First-principles data

formula; space group; case; theory; remark; computed band gap [eV]; measured
rhombohedral ordered GaAs0.4Sb0.6; R3m, #160; +0.75% biaxial strain in the (0001) plane; GGA-PBEsol; -; 0.00; -
rhombohedral ordered RuSi0.75Ge0.25; R3, #146; +1.2% uniaxial strain along [1-100]; HSE; -; 0.64; -
monoclinic Pd2TeSeO6; Cm, #8; +2% uniaxial strain along [010]; PBE0; -; 3.41; -
In2Al5N6As; R3m; -; PBE0-1/3; doubtful: the gap is so narrow that the bands may be crossed or inverted; 0.12; -
orthorhombic SnSi2; Pmna, #53; +3% uniaxial strain along [010]; HSE; -; 0.00; -
tetragonal PbCd2SeTe2; I4/mmm, #139; -; LDA; -; 0.00; -
Ti2S2SeTe; Pm; -; HSE; -; 0.00; -
monoclinic Ti5Co2; C2/c, #15; at 10 GPa; r²SCAN; -; 0.00; -
monoclinic BaSrZnLaTe4; P2/m, #10; -; MS0; -; 0.00; -
trigonal ytterbium oxysulfide (Yb2O2S); P-3m1, #164; at 6 GPa; DD-PBE0; 4f levels left out; 4.55; -
monoclinic Cs8SeSTe2; P2/m, #10; on the lattice of Rb8SeSTe2; HSE; -; 2.82; -
tetragonal CsNa2PSe4; I-42m, #121; -; DD-PBE0; -; 3.32; -
hexagonal Zr4ZnC2Bi; P-6m2, #187; +2% biaxial strain in the (10-10) plane; MS0; -; 0.00; -
tetragonal carbon tetrabromide (CBr4); I-42m, #121; -; DD-r²SCANH+SOC; -; 5.96; -
monoclinic CuSb; P21/m, #11; at 2 GPa; LDA; -; 0.00; -
orthorhombic LaYCu4Si4; Cmmm, #65; -; HISS; -; 0.00; -
orthorhombic NiCu3Al8; C222, #21; at 12 GPa; HSE; -; 0.00; -
akimotoite (MgSiO3); R-3; -3% biaxial strain in the (11-20) plane; HSE; -; 8.60; unstrained MgSiO3 (enstatite, Pbca): band gap = 8.8 eV (300 K, normal-incidence specular reflectance)
orthorhombic Li2MgBr4; Cmmm, #65; +0.8% uniaxial strain along [010]; HSE; -; 5.84; -
Ta4VMo; Amm2; -; GGA-PBEsol; -; 0.00; -
hexagonal PuGa2; P6/mmm, #191; +0.75% biaxial strain in the (11-20) plane; WC; -; 0.00; -
cubic MgV3N; Pm-3m, #221; -; MS0; -; 0.00; -
CH3SiNO; Pnma; -; HSE06+D3; -; 7.20; -
alpha-BaCu2Se2; -; -1.2% biaxial strain in the (001) plane; evGW0@r²SCAN; -; 1.22; unstrained BaCu2Se2 (Pnma): band gap = 1.63 eV (diffuse reflectance)
monoclinic Sr2MnO3; C2/c, #15; +2% biaxial strain in the (001) plane; HSEsol; not the ground state; 2.23; -
pyrochlore indium germanate; -; +2.4% uniaxial strain along [110]; HSE; -; 3.08; unstrained In2Ge2O7 (C2/m): band gap = 4.43 eV
TiC; P-6m2; -; GW (G0W0 from PBE); -; 0.00; -
monoclinic Pb5Te2I6; C2/m, #12; -; HSEsol; -; 1.37; -
trigonal MgCdZn4O6; P3, #143; -3% biaxial strain in the (0001) plane; GW (G0W0 from r²SCAN); -; 2.44; -
rhombohedral Na2PdBr6; R-3, #148; on the lattice of Na2PdCl6; MN12-SX; -; 1.62; -
Ti3PtSi4; Pm; +1.5% uniaxial strain along [001]; r²SCAN; -; 0.00; -
rhombohedral Ag3CuSe2; R32, #155; -; r²SCAN; doubtful: the gap is so narrow that the bands may be crossed or inverted; 0.09; -